| Formula | Space group | System | Method | Result | observed |
|---|---|---|---|---|---|
| Cr₂WHfN₄ | P3m1 | under biaxial strain of -2% in the (0001) plane | SevenNet-l3i5 (machine-learned potential) | E_strained − E_unstrained 7.904 meV per atom; avg. in-plane stress (+ = tension) -6.750 GPa | - |
| ordered In₀.₅Ga₀.₅P | Pmn2₁ | - | LAK | electron effective mass m* 0.13 m_e | In0.5Ga0.5P (alloy, F-43m): electron mass = 0.092 m_e (film, optically detected cyclotron resonance) |